First-principles data

Crystal & Symmetry & Case & Theory & Remark & Result & measured \\
\hline
rhombohedral InBP2(11-20) & R3m, no. 160 & thickness t = 7.4 Å & DFT-PBEsol & doubtful: it includes the strain energy of another functional's geometry & surface energy 0.29 J/m2 & - \\
monoclinic Ta3Ge4Si2(001) & C2, no. 5 & thickness t = 20.0 Å & DFT (LDA) & - & work function φ 4.60 eV & - \\
CsRb3H4 & Pm-3m & - & DFT-PBEsol & - & total (electronic + ionic) dielectric constant 9.7 & - \\
trigonal SrAl2Si2 & P-3m1, no. 164 & - & LDA (VWN) & - & density of electronic states g(E) within roughly 0.2 eV on either side of the Fermi level 0.149 states/eV per atom & - \\
HfZrP2ICl & - & freestanding sheet & WC & - & EA 4.49 eV & - \\
CdI2-type HfSe2 & - & Lu_Hf defect, 1 of 9 replaced & LAK & doubtful: it includes the strain energy of another functional's geometry & energy of substitution 0.07 eV & - \\
wilkmanite (Ni3Se4) & C2/m & - & DFT-r2SCAN & - & density of electronic states g(E) within roughly 0.4 eV on either side of the Fermi level 0.603 states/eV per atom & - \\
rhombohedral GaAlO3 & R-3, no. 148 & - & SevenNet-l3i5 (machine-learned potential) & - & E_form -2.41 eV atom⁻¹ & - \\
thortveitite-type In2Si2O7 & - & neutral Va_O defect (site 2 of 3), calculated in a cell of 33 atoms & DFT-PBE & - & theoretical maximum bandgap in the neighbourhood of the Fermi energy 2.304 eV; theoretical HOMO-LUMO energy gap ΔE_HL 2.304 eV & - \\
monoclinic SnGe4STe4 & Cm, no. 8 & - & PET-OMat-S (machine-learned potential) & - & E_form -0.15 eV atom⁻¹ & - \\
GeBiSbTe4 & P21/m & - & rev-vdW-DF2 & - & CBM effective mass 0.12 m_0 & - \\
triclinic Hf4Zr4C3N5 & P1, no. 1 & neutral Va_C defect (next to 3 Hf and 3 Zr), calculated in a cell of 32 atoms & DFT-PBEsol & - & density of electronic states g(E) within roughly 0.4 eV on either side of the Fermi level 0.269 states/eV per atom & - \\
monoclinic GaAlS3(100) & C2/m, no. 12 & thickness t = 15.1 Å & RPBE & - & EA 4.43 eV & - \\
zinc-blende GaAs & F-43m & (110) surface, 22.0 Å film & DFT-HSE06 & - & theoretical minimum direct band gap 1.556 eV & bulk GaAs (F-43m): band gap 1.42 eV (300 K, bulk) \\
orthorhombic Sn4Si3GeO16 & Imm2, no. 44 & neutral Va_Sn defect (site 3 of 4), 24-atom supercell, referenced to the pure elements & DFT-PBE & - & E_form 10.20 eV & - \\
NiAsSe & P213 & - & DFT-PBE & - & atomic volume 16.9 Å^3/atom & volume 16.66 Å³/atom (diffraction) \\
α-LiSiNO(100) & - & thickness t = 10.4 Å & DFT-PBEsol & - & ionization energy 6.04 eV & - \\
TiTaGeSi3 & C2 & (100) surface, 8.4 Å film & MACE-MPA-0 (machine-learned potential) & - & surface energy 1.75 J/m2 & - \\
CdHgSeTe & R3m & - & DFT-PBEsol & - & atomic volume 31.4 Å^3/atom & - \\
YAlO3 & R-3c & - & PBE0@PBE & - & theoretical minimum direct band gap 7.765 eV & - \\
Sr2HfTiO6 & I4/m & neutral Hf-on-Ti antisite, 40-atom cell, from the pure elements & DFT-PBEsol & doubtful & E_form -0.67 eV & - \\
Mn2CoNi & P4/mmm & (110) surface, 8.1 Å film & BLYP & - & work function φ 4.09 eV & - \\
monoclinic Si2CGe & Cm, no. 8 & neutral Si_C defect (site 3 of 3), calculated in a cell of 36 atoms & GFN1-xTB (tight binding) & - & density of electronic states g(E) within roughly 0.4 eV on either side of the Fermi level 0.097 states/eV per atom & - \\
orthorhombic IrGe(001) & Pnma, no. 62 & thickness t = 9.4 Å & DFT-r2SCAN & - & work function φ 4.65 eV & - \\
SiSn & P63mc & (10-10) surface, 7.4 Å film, hydrogen-capped & HSE06@PBE & - & ionization energy 4.95 eV & - \\
In4GaP2As3 & R3m & (11-20) surface, 4.2 Å film & DFT-PBEsol & - & ionization energy 5.27 eV & - \\
Ga3As2Sb & P3m1 & Sn substituting for Sb, 1 in 4 & PET-OMat-S (machine-learned potential) & - & energy of substitution 0.59 eV & - \\
quartz (SiO2) & P3_121, no. 152 & (0001) surface, thickness t = 10.9 Å & DFT-PBEsol & - & ionization energy 8.35 eV & SiO2 (amorphous): ionisation energy 9.4 eV \\
trigonal ordered MoSe1.5Te0.5 & P3m1, no. 156 & neutral Se_Te defect, calculated in a cell of 24 atoms & rev-vdW-DF2 & - & theoretical maximum bandgap in the neighbourhood of the Fermi energy 0.705 eV; theoretical HOMO-LUMO energy gap ΔE_HL 0.705 eV & MoSe1.5Te0.5 (alloy, P63/mmc): optical gap 1.42 eV (1 layer, photoluminescence peak) \\
monoclinic ordered Ga0.5Al0.5Sb(010) & Cm, no. 8 & thickness t = 11.2 Å & DFT (LDA) & doubtful: it includes the strain energy of another functional's geometry & surface energy 0.56 J/m2 & - \\
ScGeBiTe4 & R3m & - & rev-vdW-DF2 & - & lowest Γ-point phonon frequency excluding acoustic modes (imaginary reported as negative) 31.95 1/cm & - \\
monoclinic FeCo2Ni5 & Pm, no. 6 & - & MACE-MPA-0 (machine-learned potential) & - & E_form -0.01 eV atom⁻¹ & - \\